DFT (PBEsol) run on strontium disilicide, slab model of the (001) surface, about 8 Å thick finished: work function φ = 3.64 eV
optB88-vdW run on MnP-type palladium monosilicide (Pnma) finished: mean atomic volume = 15.4 Å³/atom; vs measured: volume 14.51 Å³/atom (diffraction)
DFT (LDA) run on Ge2BiSbTe5 (Cm), (010) slab, 12.1 Å film finished: ionisation energy = 4.88 eV
rev-vdW-DF2 run on WMo3Te4SSe3 (Pm) finished: formation energy = -0.45 eV per atom
rev-vdW-DF2 run on Sn2ZrS3Se3 (Cm), 2D sheet, 1 layer finished: formation energy = -0.68 eV per atom
PET-OMAD-S (machine-learned potential) run on NbSSe (R3m), 2D sheet, 1 layer (remark: doubtful: it includes the strain energy of another functional's geometry) finished: formation energy = -0.99 eV per atom
DFT (PBEsol) run on Fe2Li2CS (P4mm), C-site N (N_C), 1 in 4 finished: lattice constant a = 3.493 angstrom, c lattice constant = 5.363 angstrom, average nearest-neighbor distance at the 4-coordinate dopant site = 1.918 angstrom, change in average atomic volume = -0.787 %
DFT (r2SCAN) run on Si5C2Ge3 (Cm) finished: electronic density of states near the Fermi level (within about 0.4 eV) = 0.115 states/eV per atom
DFT (PBE) run on Ni3Fe2, slab model of the (001) surface, about 13 Å thick ({110} on the underlying cubic axes), with Pt for the outermost Ni finished: net spin moment = 1.48 μB per atom
DFT (PBE) run on SiGe (Pmma), neutral Ge vacancy, 32-atom cell, Ge-rich (remark: doubtful: it includes the strain energy of another functional's geometry) finished: formation energy = 2.72 eV
PBE+D3(BJ) run on P-aurous bromide, 2D sheet, 3 layers finished: ionisation energy = 5.29 eV
PBE0 run on Ti2PbBaO6 (Imm2), Ti-site Fe (Fe_Ti), 25% Fe (remark: doubtful) finished: calculated widest DOS gap near the Fermi level EF = 1.656 eV